{"formula": "ZrTe", "sg": "P-6m2", "case": "-2.4% uniaxial strain along [0001]", "xc": "r²SCAN", "mean atomic volume [Å³ per atom]": 24.2, "expt.": "unstrained ZrTe (P-6m2): volume = 23.68 Å³/atom (diffraction)"}